## CdHgZn2Te4 in Pm
HSE06 results
theoretical lowest direct band-gap energy E_dir: 1.259 eV
directionally averaged hole effective mass (harmonic mean): 0.213 m₀

## SrSc2ZrO6 in P4/mmm
HSEsol results
theoretical lowest direct band-gap energy E_dir: 2.695 eV

## delafossite copper(I) gallium oxide, +3.38% shear strain between [1-100] and [0001]
B3LYP results
theoretical lowest direct band-gap energy E_dir: 4.094 eV
experiment: unstrained CuGaO2 (Pna21): band gap 1.47 eV (powder, diffuse reflectance absorption edge)

## C5H5N3O in P-1, at 2 GPa
HSE06+D3(BJ) results
theoretical lowest direct band-gap energy E_dir: 3.724 eV

## hafnium(IV) selenide in #137
PBEsol results
remark: doubtful: the gap is so narrow that the bands may be crossed or inverted
theoretical lowest direct band-gap energy E_dir: 0.121 eV
experiment: HfSe2 (1T, P-3m1): smallest direct gap 2.02 eV (reflectivity)

## CdSeTe₄Zn₄ in #8
HSE06@PBE results
theoretical lowest direct band-gap energy E_dir: 1.078 eV

## AlAs₄In₅Sb₂ in #25
PBEsol0 results
remark: doubtful: the run may have ended in a false, metastable or unconverged electronic or spin state
theoretical lowest direct band-gap energy E_dir: 0.585 eV

## K4Pt2Te3Se in Cm
r²SCANh results
theoretical lowest direct band-gap energy E_dir: 1.998 eV

## C5H4N2O3S2 in P-1
LDA results
theoretical lowest direct band-gap energy E_dir: 2.382 eV

## Cd₃S₅Zn₂ in #119
HSE06 results
theoretical lowest direct band-gap energy E_dir: 2.447 eV
median optical transition energy E_med: 7.120 eV

## C2H6Br2SSe in P21/c, at 1.5 GPa
GW (G0W0 from r²SCAN) results
theoretical lowest direct band-gap energy E_dir: 4.092 eV

## CdI₆K₂Sn in #146, +1% biaxial strain in the (0001) plane
MGGAC results
theoretical lowest direct band-gap energy E_dir: 2.317 eV

## SSe₉Zr₅ in #156, -2% biaxial strain in the (0001) plane
HSE06+D3 results
theoretical lowest direct band-gap energy E_dir: 1.591 eV
strain energy E_s: 8.971 meV atom⁻¹
⟨σ_∥⟩ (tension positive): -2.963 GPa

## C5H5ClIN in P21/m, -1.5% uniaxial strain along [001]
evGW0@PBEsol results
theoretical lowest direct band-gap energy E_dir: 4.907 eV

## BeCdO₄Si in #82
evGW0@r²SCAN results
theoretical lowest direct band-gap energy E_dir: 6.326 eV

## HfLaO₆Sb in #149, +1% biaxial strain in the (11-20) plane, other dimensions held
HSE06 results
theoretical lowest direct band-gap energy E_dir: 5.191 eV
median optical transition energy E_med: 10.80 eV
strain energy E_s: 2.377 meV atom⁻¹
⟨σ_∥⟩ (tension positive): 2.980 GPa

## As₂Pb₂Sr in #164
PBE0 results
theoretical lowest direct band-gap energy E_dir: 1.488 eV

## Cl₂CsHgNO₃ in #194, -0.5% biaxial strain in the (10-10) plane
PBEsol results
theoretical lowest direct band-gap energy E_dir: 2.927 eV
experiment: unstrained Cl2CsHgNO3 (P63/mmc): band gap 3.1 eV

## LiLuNiPb in #216, +1.5% biaxial strain in the (001) plane, other dimensions held
PBEsol results
theoretical lowest direct band-gap energy E_dir: 0.861 eV

## As₂Br₂SSe in #6
rev-vdW-DF2 results
theoretical lowest direct band-gap energy E_dir: 1.284 eV

## MoSe₂Te₄W₂ in #156
rVV10 results
theoretical lowest direct band-gap energy E_dir: 0.428 eV

## GeSi₇ in #121
r2SCAN results
theoretical lowest direct band-gap energy E_dir: 0.881 eV

## Al₂GeMgO₆ in #164, -2.4% biaxial strain in the (0001) plane, other dimensions held
HSE06+D3 results
theoretical lowest direct band-gap energy E_dir: 2.338 eV
strain energy E_s: 19.03 meV atom⁻¹
⟨σ_∥⟩ (tension positive): -12.25 GPa

## Sb4Se3Te3 in R-3m
r²SCANh results
theoretical lowest direct band-gap energy E_dir: 0.314 eV

## C₁₂H₁₂CrO₆ in #146, at 0.5 GPa
EV93 results
theoretical lowest direct band-gap energy E_dir: 3.301 eV

## Li2CdSiSe3Te in Cm
PBEsol results
theoretical lowest direct band-gap energy E_dir: 1.513 eV

## lutetium disilicate in #12, at 3 GPa
r²SCAN+D3(BJ)-ATM results
theoretical lowest direct band-gap energy E_dir: 5.371 eV
experiment: Lu2Si2O7 (C2/m) at ambient pressure: optical gap 7.15 eV (10 K, exciton peak in synchrotron VUV luminescence excitation)

## Pb₅S₅SnTe in #156, -0.5% biaxial strain in the (0001) plane
HSE06 results
theoretical lowest direct band-gap energy E_dir: 0.858 eV

## MoO₁₂W₃ in #107, +2% biaxial strain in the (110) plane, other dimensions held
evGW0@PBEsol results
theoretical lowest direct band-gap energy E_dir: 1.355 eV

## TlBiF6 in R-3
PBEsol results
theoretical lowest direct band-gap energy E_dir: 2.075 eV

## O₇PbSi₂Zr in #5, on the lattice of CaZrSi2O7
evGW0@PBEsol results
theoretical lowest direct band-gap energy E_dir: 5.640 eV

## Au₂CdSeSiTe₃ in #1
PBEsol results
theoretical lowest direct band-gap energy E_dir: 0.709 eV